Simulation summary

HfSn3C4 (P-43m) by PET-OMAD-S (machine-learned potential) → volume 16.0 Å3/atom
CdHgZnS3 (Cm) by Stillinger-Weber (force field) → volume 23.1 Å3/atom
HfNbCN (P4/mmm) by DFT (PBEsol) → volume 11.2 Å3/atom
Na3SbAs2Cl2 (Fmm2), under 6 GPa pressure by MACE-MPA-0 (machine-learned potential) → volume 21.3 Å3/atom
Pb4S3Se (Cmmm), -3% (001) biaxial strain by DFT-LDA → volume 24.2 Å3/atom
Sc4AlN5 (Immm), +1.5% biaxial strain in the (001) plane by WC → volume 11.0 Å3/atom
Nb4AsP3 (C2), -2.4% uniaxial deformation along [010] by PET-OMat-S (machine-learned potential) → volume 16.4 Å3/atom
InAlSbAs (R3m) by PET-MAD-S 1.6 (machine-learned potential) → volume 28.6 Å3/atom
PbHgZn2Te4 (Cm) by DFT (PBE) → volume 34.0 Å3/atom
Sr2RuNbO6 (I4/m), -1.5% biaxial strain in the (001) plane by PBEsol+D3(BJ)-ATM → volume 11.9 Å3/atom
CuGeO2 (Cmc2_1) by DFT (PBE) → volume 12.3 Å3/atom
Ir2AgCuAl12 (P3m1), under 15 GPa pressure by r2SCAN meta-GGA → volume 14.2 Å3/atom
SiCO4 (Cmmm), under 10 GPa pressure by PBEsol+D3(BJ)-ATM → volume 6.8 Å3/atom
CuVSSe (Pmm2), -0.5% (001) biaxial strain by PET-OMat-S (machine-learned potential) → volume 20.4 Å3/atom
boron arsenide (P6_3/mmc) by GFN1-xTB (tight binding) → volume 17.2 Å3/atom; vs experiment: BAs (F-43m): volume 13.63 Å³/atom (diffraction)
TaMo2 (I4/mmm) by EAM (force field) → volume 16.3 Å3/atom
YPtGa (P-62m) by r2SCAN meta-GGA → volume 19.5 Å3/atom
Pb2HfZrO6 (I4mm), under 5 GPa pressure by r2SCAN meta-GGA → volume 14.0 Å3/atom
Be3ZnS2Se2 (R3m) by PET-OMat-S (machine-learned potential) → volume 17.3 Å3/atom
HfGeTe4 (Cmc2_1) by r²SCAN+rVV10 → volume 29.7 Å3/atom; vs experiment: volume 29.03 Å³/atom (290 K, diffraction)
HfCrN2 (P3m1) by PET-OMat-S (machine-learned potential) → volume 12.8 Å3/atom
GaB5N5P (P3m1) by r²SCAN+rVV10 → volume 9.3 Å3/atom
Al5P4As (I-4), +1.2% uniaxial deformation along [001] by DFT (PBEsol) → volume 21.1 Å3/atom
Li4ZnCd3As4 (P-43m), under 6 GPa pressure by WC → volume 17.8 Å3/atom